Computed values

AM05 predicts that scheelite-type BaWO4 (I41/a) has an elastic constant C33 of 78.2 GPa, an elastic constant C44 of 25.5 GPa and an elastic constant C66 of 31.5 GPa.

HSE06+D3 predicts that cubic Laves phase GdRh2 has a net magnetic moment μ of 2.32 Bohr magnetons per atom. Experiment gives it a saturation moment per atom of 2.343 μB (magnetisation in fields up to 50 kOe).

HSEsol gives 8H hexagonal perovskite LiBa4Ta3O12 an ε_s of 34.4. In experiments on LiBa4Ta3O12 (8H), the static permittivity is 28 (polycrystal, 298 K).

HSE06 predicts that rock-salt RbBr (Fm-3m, #225) has a calculated electronic band gap of 5.38 eV. As measured, it has a band gap of 7.51 eV (NaCl structure).

G0W0@r²SCAN predicts that K2AgVS4 (Fddd, #70) (geometry: r2SCAN-rVV10) has a calculated electronic band gap of 2.64 eV.

HSE06+D3 gives Ta (Im-3m) a B_0 of 221 GPa. In experiments on it, the bulk modulus is 191 GPa (bcc).

GGA-PBEsol gives Nd2Te3 (Pnma, #62) (remark: 4f levels left out) a calculated electronic band gap of 0.00 eV. In experiments on Nd2Te3 (phase not stated), the band gap is 0.8 eV.

vdW-DF-cx gives fluorite-type AuGa2 a G_iso of 17.1 GPa, a tensile modulus (isotropic) of 48.0 GPa, an effective isotropic Poisson ratio of 0.400, an elastic constant C11 of 94.4 GPa, an elastic constant C12 of 72.8 GPa and an elastic constant C13 of 72.8 GPa.

SCAN predicts that Heusler Pd2TiSn (Fm-3m) has a net magnetic moment μ of 0.00 Bohr magnetons per atom.

rVV10 gives antifluorite Na2S a B_0 of 30 GPa. As measured, Na2S (Fm-3m) has a bulk modulus of 49.4 GPa (antifluorite, isothermal, literature value used as model input).

BLYP predicts that BaYb2CuO5 (Pnma) has a spin magnetic moment of Yb of 0.70 Bohr magnetons and a spin magnetic moment of Cu of 0.28 Bohr magnetons.

r²SCAN predicts that α-KNO3 (geometry: r2SCAN-rVV10) has an electronic contribution to the dielectric constant of 2.12.

B3LYP gives Rb4Ge(P2Se6)2 (Pca21, #29) (remark: it relaxed far from the starting structure) a calculated electronic band gap of 2.75 eV. Experiment gives Rb4Ge(P2Se6)2 (orthorhombic) a band gap of 2.0 eV.

r²SCAN predicts that Be4B (P4/nmm, #129) has an elastic constant C33 of 322 GPa, an elastic constant C44 of 181 GPa and an elastic constant C66 of 115 GPa.

RPBE gives scheelite LiGdF4 a V/N of 13.5 Å^3/atom.

GGA-PBE gives spinel HgCr2S4 a spin magnetic moment of Cr of 2.71 Bohr magnetons. Experiment gives it an ordered moment of 2.71 μB (for Cr, 4.2 K).

vdW-DF3-opt2 gives IrSi3 (P63mc) a V/N of 15.7 Å^3/atom. In experiments on it, the volume is 13.57 Å³/atom (diffraction).

GGA-PBE predicts that Cr23C6 (Fm-3m) has a spin magnetic moment of Cr of 0.00 Bohr magnetons.

r²SCAN0 predicts that Ba2TiO4 (P21/c, #14) has a ΔH_f of -3.32 eV/atom. When it is measured, the formation enthalpy is -2243 kJ/mol (298 K).

GGA-PBE gives Rb2Zn3(SeO3)4 (P21/c, #14) a lattice parameter a of 14.343 Å, a unit cell dimension b of 7.353 Å, a unit-cell parameter c of 15.239 Å and a β of 95.19 deg.

r²SCAN+D4 gives rhombohedral Sb2Te3 a highest vibrational frequency at Γ including longitudinal-transverse optical splitting of 173 cm⁻¹.

r²SCAN+D4 predicts that LaNi12B6 (Cmc21, #36) has a ΔH_f of -0.42 eV/atom.

vdW-DF3-opt2 predicts that Nd3Ni13B2 (P6/mmm, #191) has a ΔH_f of -0.40 eV/atom.

HSEsol predicts that calcite-type FeBO3 (R-3c) (remark: in its own antiferromagnetic order) has a net magnetic moment μ of 0.00 Bohr magnetons per atom.